{"formula": "3R-WS2", "sg": "R3m", "case": "at 1.5 GPa", "xc": "DFT-LDA", "computed band gap [eV]": 0.73, "experiment": "WS2 (3R, R3m) at ambient pressure: optical gap 2.07 eV"}
{"formula": "LiBiO3", "sg": "R-3c", "xc": "HSE03", "computed band gap [eV]": 1.44, "experiment": "LiBiO3 (Pccn): optical gap 1.63 eV (diffuse reflectance)"}
{"formula": "rhombohedral In3Al4NAs6", "sg": "R3m, #160", "xc": "GGA-PBEsol", "computed band gap [eV]": 0.00}
{"formula": "trigonal TaW3S6Te2", "sg": "P3m1, #156", "xc": "r2SCAN meta-GGA", "computed band gap [eV]": 0.00}
{"formula": "LiTaO3", "sg": "P4/mbm", "xc": "GW (G0W0 from PBEsol)", "computed band gap [eV]": 3.72, "experiment": "LiTaO3 (R3c): band gap 4.8 eV (powder, UV-vis diffuse reflectance)"}
{"formula": "MoWS2Se2", "sg": "P3m1", "xc": "WC", "computed band gap [eV]": 0.57, "experiment": "MoWS2Se2 (alloy, P63/mmc): optical gap 1.74 eV (nanostructure, UV-Vis absorbance)"}
{"formula": "hexagonal In2GaAlS6", "sg": "P-6m2, #187", "xc": "HSE06@PBE", "computed band gap [eV]": 1.01}
{"formula": "gamma-tin difluoride", "sg": "P41212, #92", "case": "+3% uniaxial strain along [001]", "xc": "DFT-LDA", "computed band gap [eV]": 3.16}
{"formula": "monoclinic GeSi3", "sg": "C2/m, #12", "case": "at 4 GPa", "xc": "HSE06@PBE", "computed band gap [eV]": 1.00}
{"formula": "hexagonal zinc telluride", "sg": "P63mc, #186", "xc": "r2SCAN meta-GGA", "computed band gap [eV]": 1.88, "experiment": "ZnTe (F-43m): band gap 2.26 eV (bulk)"}
{"formula": "monoclinic CoCuAl5", "sg": "Cm, #8", "xc": "rev-vdW-DF2", "computed band gap [eV]": 0.00}
{"formula": "trigonal MgCdSSe", "sg": "P3m1, #156", "case": "-2.4% biaxial strain in the (10-10) plane", "xc": "HSE06@PBE", "computed band gap [eV]": 2.21}
{"formula": "orthorhombic calcium carbonate", "sg": "Pnma, #62", "xc": "HSE06@PBE", "computed band gap [eV]": 7.01}
{"formula": "orthorhombic K2BaSi4", "sg": "Ima2, #46", "xc": "GGA-PBEsol", "computed band gap [eV]": 1.12}
{"formula": "cubic RuFeNiAl", "sg": "F-43m, #216", "case": "+0.8% uniaxial strain along [111]", "xc": "GGA-PBE", "computed band gap [eV]": 0.00}
{"formula": "rhombohedral MgZnHg6SeSTe6", "sg": "R3m, #160", "case": "+1.5% biaxial strain in the (0001) plane", "xc": "GGA-PBEsol", "remark": "doubtful: the gap is so narrow that the bands may be crossed or inverted", "computed band gap [eV]": 0.03}
{"formula": "monoclinic Sr2ScTaO6", "sg": "C2/c, #15", "case": "+1.5% biaxial strain in the (001) plane, other dimensions held", "xc": "GGA-PBEsol", "computed band gap [eV]": 3.40}
{"formula": "Ge3C", "sg": "C2/m", "case": "-1% biaxial strain in the (010) plane", "xc": "r2SCAN+rVV10", "computed band gap [eV]": 0.00}
{"formula": "tetragonal La2CoIn8", "sg": "P4/mmm, #123", "xc": "GGA-PBEsol", "computed band gap [eV]": 0.00}
{"formula": "trigonal Hg2Zn2S3Se", "sg": "P3m1, #156", "case": "+1.2% biaxial strain in the (11-20) plane", "xc": "GGA-PBE", "computed band gap [eV]": 0.00}
{"formula": "Sn2SSe", "sg": "Pmn21", "case": "+2% biaxial strain in the (010) plane, other dimensions held", "xc": "HSEsol", "computed band gap [eV]": 1.28}
{"formula": "trigonal LaAlInN3", "sg": "P3m1, #156", "case": "on the lattice of YAlInN3", "xc": "PBE0@PBE", "computed band gap [eV]": 2.04}
{"formula": "cadmium diiodide", "case": "sheet, -2% biaxial strain in its plane", "xc": "PW91", "computed band gap [eV]": 2.35}
{"formula": "Bi3SbTe6", "case": "sheet", "xc": "GGA-PBE", "computed band gap [eV]": 0.88}
{"formula": "monoclinic ZnCdSn2O6", "sg": "Cm, #8", "case": "-2.25% uniaxial strain along [001], other dimensions held", "xc": "GGA-PBE", "computed band gap [eV]": 1.05}
{"formula": "orthorhombic AgMg2GaSe4", "sg": "Pmn21, #31", "case": "+2.4% biaxial strain in the (010) plane", "xc": "HSE06@PBE", "computed band gap [eV]": 2.29}
{"formula": "tetragonal Pb2TiFeO6", "sg": "P4/mmm, #123", "xc": "HSE06 hybrid DFT", "computed band gap [eV]": 0.00}
{"formula": "MgZn4O5", "sg": "P3m1", "case": "+3% uniaxial strain along [1-100]", "xc": "GGA-PBE", "computed band gap [eV]": 0.92, "experiment": "Mg0.2Zn0.8O (wurtzite, P63mc): band gap 3.58 eV (film, 300 K, UV-Vis transmittance and reflectance)"}
{"formula": "InGa5N6", "sg": "Cm", "case": "+2% uniaxial strain along [001]", "xc": "GLLB-SC", "computed band gap [eV]": 2.06}
{"formula": "hexagonal CsInCl3", "sg": "P63/mmc, #194", "xc": "HSE03", "computed band gap [eV]": 0.00, "experiment": "CsInCl3 (charge-ordered distorted double perovskite, I4/m): optical gap 2.9 eV (300 K, optical absorbance in diamond anvil cell)"}
{"formula": "2H-tungsten(IV) selenide", "case": "+3% shear strain between [1-100] and [0001]", "xc": "GW (G0W0 from PBE)", "computed band gap [eV]": 1.28, "experiment": "unstrained WSe2 (P63/mmc): band gap 1.22 eV (indirect)"}
{"formula": "TiNbGe2Si2", "sg": "F222", "case": "-1% uniaxial strain along [010]", "xc": "GGA-PBE", "computed band gap [eV]": 0.00}